Simulation summary

In the lab, KTaO3 (Pm-3m) shows a smallest direct gap of 4.15 eV (295 K, spectroscopic ellipsometry). KTaO3 [Cmcm] was studied in HSE06@PBE, where its theoretical minimum direct band gap equals 5.872 eV. Within PET-OMat-S (machine-learned potential), HfTiN [Pmn21] is found to have a lowest optical phonon frequency at Γ (imaginary shown as negative) of 71.60 cm^-1. Ge2Si [C2/m] (+0.5% isotropic strain within the (010) plane) was studied in DFT-PBEsol, where its average volume per atom equals 22 Å^3/atom. Within DFT (r2SCAN), AgInS2 [I4/mcm] is found to have a lowest optical phonon frequency at Γ (imaginary shown as negative) of -63.30 cm^-1. Dy10FeGa3 [P63/mmc] was studied in DFT-PBE, where its unit-cell parameter a equals 9.465 Å and its lattice parameter c equals 9.436 Å. Within DFT (r2SCAN), Sr2ZrPbO6 [Fm-3m] is found to have a crystallographic density D_x of 6.439 g cm⁻³, an average nearest-neighbor distance of 2.248 Å, a unit-cell parameter a of 8.376 Å and a mean bond length between the Pb site and its 6 nearest neighbours of 2.126 Å. GaAl4PAs4 [R3m] (-1% isotropic strain within the (0001) plane) was studied in DFT (r2SCAN), where its average volume per atom equals 22 Å^3/atom. Within TPSS, WMoRuCo [Pmmm] (lattice parameters set to NbMoRuCo values) is found to have a near-Fermi-level density of states (DOS, window half-width ≈ 0.2 eV) of 0.798 states/eV per atom, an average v_F of 5.262 10⁵ m/s and a highest spin magnetic moment among all atomic sites of 0.000 μB. Within DFT-PBE, Sr2HfTiO6 [P4/mmm] (+1.5% axial strain in the [100] direction) is found to have a reciprocal of the direction-averaged inverse hole effective mass of 1.262 m_e. Within DFT (r2SCAN), Ca2CuO3 [Immm] is found to have a maximum distance from O to its first-shell neighbors of 1.943 Å. Within DFT (r2SCAN), Ta2Nb3As5 [C2/m] is found to have an average volume per atom of 19 Å^3/atom. 1T-VTe2 [P-3m1] (lattice parameters set to PtTe2 values) was studied in DFT (LDA), where its magnetization M equals 0.5 μB per atom. PdNiGe2 [Pmc21] (-1.5% isotropic strain within the (001) plane) was studied in DFT-PBEsol, where its average volume per atom equals 14 Å^3/atom. In experiments on MgZn2O3 (alloy, P63mc), the band gap is 3.99 eV (film, optical transmission). Within HSE06@PBE, MgZn2O3 [P3m1] (-1% biaxial strain in the (0001) plane) is found to have a theoretical minimum direct band gap of 3.100 eV. Li2GeO3 [Cmc21] was studied in PBE+D3 (remark: doubtful), where its reciprocal of the direction-averaged inverse hole effective mass equals 2.798 m_e. Within DFT-PBEsol, KScNb2O6 [Amm2] is found to have a near-Fermi-level density of states (DOS, window half-width ≈ 0.2 eV) of 0.327 states/eV per atom. GeBi3SbTe7 [P3m1] (-2.25% isotropic strain within the (0001) plane) was studied in GLLB-SC (remark: doubtful), where its electron effective mass equals 0.14 m_e. GeSi7C8 [P3m1] was studied in DFT-PBE, where its reciprocal of the direction-averaged inverse hole effective mass equals 0.619 m_e. HgSe [Cmcm] was studied in rev-vdW-DF2, where its near-Fermi-level density of states (DOS, window half-width ≈ 0.2 eV) equals 0.493 states/eV per atom and its average v_F equals 5.702 10⁵ m/s. Within DFT-PBEsol, GeSiO4 [Cmmm] (+2% isotropic strain within the (001) plane) is found to have a lowest optical phonon frequency at Γ (imaginary shown as negative) of 186.4 cm^-1 and a mean clamped-ion dielectric constant of 3.936. Within DFT-PBEsol, Cu2GaAlO4 [P-3m1] (+1.2% isotropic strain within the (10-10) plane) is found to have a theoretical minimum direct band gap of 1.966 eV. KYF4 [R-3m] was studied in DFT-PBE, where its polycrystalline shear modulus in the Voigt-Reuss-Hill approximation equals 26.42 GPa, its Hill Young's modulus E_H equals 67.20 GPa, its elastic modulus C11 equals 97.43 GPa, its elastic modulus C12 equals 44.70 GPa and its elastic modulus C13 equals 25.27 GPa. Within PET-OMat-S (machine-learned potential), W3NbSi8 [C2/m] is found to have a polycrystalline shear modulus in the Voigt-Reuss-Hill approximation of 153.3 GPa and a Hill Young's modulus E_H of 368.1 GPa. Within SevenNet-l3i5 (machine-learned potential), TiW2NbCo8 [P3m1] is found to have a polycrystalline shear modulus in the Voigt-Reuss-Hill approximation of 76.24 GPa, a Hill Young's modulus E_H of 206.6 GPa, an elastic modulus C11 of 368.7 GPa, an elastic modulus C12 of 178.9 GPa, an elastic modulus C13 of 171.3 GPa and an elastic modulus C33 of 359.6 GPa. Cd2AsI [R3m] (on the lattice of Cd2AsBr) was studied in optB88-vdW, where its bulk modulus equals 34 GPa. Within revTPSS, In3P2As [P3m1] is found to have a formation energy of -0.2 eV atom⁻¹. WTiO4 [P21/c] (-2% axial strain in the [100] direction) was studied in PET-OMat-S (machine-learned potential), where its average volume per atom equals 11 Å^3/atom. In experiments on GaInO3 (P63/mmc), the volume is 11.42 Å³/atom (diffraction). Within SevenNet-l3i5 (machine-learned potential), GaInO3 [R3c] is found to have an average volume per atom of 12 Å^3/atom. Mn3Co4 [R-3m] was studied in PET-OMat-S (machine-learned potential), where its average volume per atom equals 10 Å^3/atom. AuMnF4 [I4/mcm] was studied in PBE+U, where its average volume per atom equals 13 Å^3/atom. Within DFT-PBE, Fe3NiSi [P213] is found to have a formation energy of -0.3 eV atom⁻¹. Within optB88-vdW, InBN2 [Cmm2] is found to have a formation energy of 0.1 eV atom⁻¹.